DFT results

Pb₃NiO₄ (space group #167) was studied in MACE-MPA-0 (machine-learned potential) (remark: without LO-TO splitting), where its highest optical phonon frequency at Γ equals 498 cm⁻¹.

MgMoN₂ (space group #194) was studied in PET-OMat-S (machine-learned potential), where its enthalpy of formation equals -1.0 eV atom⁻¹.

Mo₅Ni₄ (space group #139) (uniaxial [110] strain of -1%) was studied in r2SCAN, where its a-axis lattice constant equals 8.169 angstrom, its c-axis lattice parameter equals 3.585 angstrom, its ρ equals 9.920 g/cm^3, its mean nearest-neighbour (NN) spacing equals 2.576 angstrom, its shortest Ni–X distance (X in the first shell) equals 2.568 angstrom and its maximum distance from Ni to its first-shell neighbors equals 2.759 angstrom.

Within LDA, Ca₄SnGeSe₆ (space group #12) (remark: doubtful: it includes the strain energy of another functional's geometry) is found to have an enthalpy of formation of -1.5 eV atom⁻¹.

Ru₃IrCo₃ (space group #160) was studied in PBEsol, where its ρ equals 12.91 g/cm^3, its mean nearest-neighbour (NN) spacing equals 2.525 angstrom, its a-axis lattice constant equals 2.615 angstrom, its c-axis lattice parameter equals 43.80 angstrom and its ⟨dNN⟩ (Ir site, 12-fold coordination) equals 2.652 angstrom.

Zn5S3Se2 (space group R3m) (-2.25% uniaxial strain along [0001]) was studied in r2SCAN, where its hole conductivity effective mass (directional harmonic mean) equals 0.424 m0, its strain-induced change in total energy equals 4.075 meV per atom and its uniaxial stress (+ tensile, − compressive) equals -2.654 GPa.

Measurements on unstrained AlAs (F-43m) find a volume of 22.67 Å³/atom (diffraction). NiAs-type AlAs (space group #194) (biaxially strained by +2% in the (0001) plane) was studied in mBEEF, where its volume equals 18 Å3/atom.

YAlCO (space group #166) was studied in r2SCAN, where its Voigt–Reuss–Hill shear modulus equals 113.8 GPa, its Hill-averaged Young's modulus equals 277.3 GPa, its elastic stiffness c11 equals 315.2 GPa, its elastic stiffness c12 equals 75.76 GPa and its elastic stiffness c13 equals 101.4 GPa.